| Formula | Symmetry | System | Method | Remark | Result | experiment |
|---|---|---|---|---|---|---|
| Na2LiPb | No. 216 | - | PET-OMAD-S (machine-learned potential) | - | formation enthalpy -0.17 eV atom⁻¹ | - |
| MgZn4Al2 | No. 12 | - | DFT-PBEsol | - | resistivity ρ at 300 K 8.9 micro-ohm cm | - |
| rock-salt HfN | - | uniaxial strain ∥ [111]: +1.6% | DFT-r2SCAN | - | density of states within about 0.2 eV of the Fermi energy 0.298 states/eV per atom; average v_F 10.95 10⁵ m/s; ħω_p,ab 9.170 eV; Drude ħω_p (c-axis component) 9.248 eV; orientation-averaged ρλ product 6.746 10⁻¹⁶ Ω m²; product of resistivity and electron mean free path in the ab plane 6.832 10⁻¹⁶ Ω m² | HfN (Fm-3m): plasma energy = 8.09 eV (film, 295 K, Drude-Lorentz fit to published optical spectra) |
| Cu2ZrCl6 | R-3 | - | TM | doubtful: it includes the strain energy of another functional's geometry | formation enthalpy -1.22 eV atom⁻¹ | - |
| LuNbO4 | No. 12 | - | DFT-r2SCAN | - | total (electronic + ionic) dielectric constant 43.3 | LuNbO4 (C2/c): static permittivity = 17.4 (ceramic, microwave frequency (GHz)) |
| MgGa2SeS2Te | No. 1 | - | HSE06+BSE | - | RI at 589 nm (incl. excitons) 2.838 | - |
| Ba2SnBi | No. 123 | - | BEEF-vdW | - | density of states within about 0.4 eV of the Fermi energy 0.566 states/eV per atom | - |
| ScPt2Ni | No. 123 | - | DFT (LDA) | - | frequency of the lowest Γ-point optical mode (negative values denote imaginary frequencies) 114.8 cm-1 | - |
| AlB4N5 | No. 119 | pressure: 7.5 GPa | PET-MAD-S 1.6 (machine-learned potential) | - | lattice thermal conductivity at 300 K, averaged over x, y and z 319.0 W/m-K; κ_ph(300 K) perpendicular to the c axis 394.5 W/m-K; average κ_L at 300 K (isotopically pure) 379.5 W/m-K | - |
| stannite Ag2ZnSnS4 | - | -0.5% equibiaxial strain in (110) | DFT-r2SCAN | - | calculated band gap 0.66 eV | - |
| Ti2V3C4 | No. 12 | pressure: 12 GPa | SOGGA | - | volume 9.5 Å³/atom | - |
| In5AlP4As2 | No. 156 | +0.8% equibiaxial strain in (0001) | DFT-PBEsol | - | frequency of the lowest Γ-point optical mode (negative values denote imaginary frequencies) 31.57 cm-1 | - |
| GaGe | No. 129 | constrained to the SnGe lattice | TM | doubtful: the cell isn't fully relaxed | calculated band gap 0.00 eV | - |
| PdInSb | No. 69 | - | vdW-DF-C09 | - | volume 21.1 Å³/atom | - |
| MnCd3Se4 | P-42m | - | DFT-HSE06 | - | calculated band gap 1.85 eV | - |
| Cs2KTlF4 | No. 8 | - | r2SCAN+D3(BJ)-ATM | - | formation enthalpy -2.63 eV atom⁻¹ | - |
| In2SnSb | No. 160 | - | vdW-DF-cx | doubtful: it includes the strain energy of another functional's geometry | formation enthalpy 0.06 eV atom⁻¹ | - |
| Y2S3 | No. 70 | - | DFT-PBEsol | - | cell length a 7.871 Å; unit cell dimension b 10.96 Å; cell parameter along the c axis 23.31 Å; ρ_calc 3.621 g/cc; mean distance to the closest neighbouring atom 2.699 Å | Y2S3 (P21/m): density = 3.82 g/cm³ |
| BiO2 | No. 15 | uniaxial strain ∥ [100]: -0.8% | DFT-HSE06 | doubtful: this method may have relaxed the cell to another structure than the given one | calculated smallest direct gap 2.694 eV | unstrained BiO2 (C2/c): band gap = 2.0 eV (powder) |
| YZrBi | I4/mmm | - | DFT-r2SCAN | - | formation enthalpy -0.70 eV atom⁻¹ | - |
| LuScTe2BrCl | No. 25 | +3% equibiaxial strain in (001) | r2SCAN+D3(BJ) | without LO-TO splitting | highest-frequency Γ mode without LO–TO splitting 261 cm-1 | - |
| Ba2PdCu | R3m | - | DFT-PBEsol | - | frequency of the lowest Γ-point optical mode (negative values denote imaginary frequencies) 51.84 cm-1; phonon contribution to the basal-plane electrical resistivity at 300 K 36.19 micro-ohm cm; c-axis resistivity due to electron-phonon scattering at 300 K 39.96 micro-ohm cm; electron-phonon coupling constant λ 0.358; electron mean free path λ (300 K) 5.511 nm | - |
| Li2BaCaSb2 | No. 164 | - | PET-OMat-S (machine-learned potential) | without LO-TO splitting | highest-frequency Γ mode without LO–TO splitting 347 cm-1 | - |
| MgAg2TiSe4 | I-4 | +2.25% shear strain between [110] and [001] | DFT-r2SCAN | - | frequency of the lowest Γ-point optical mode (negative values denote imaginary frequencies) 27.07 cm-1 | - |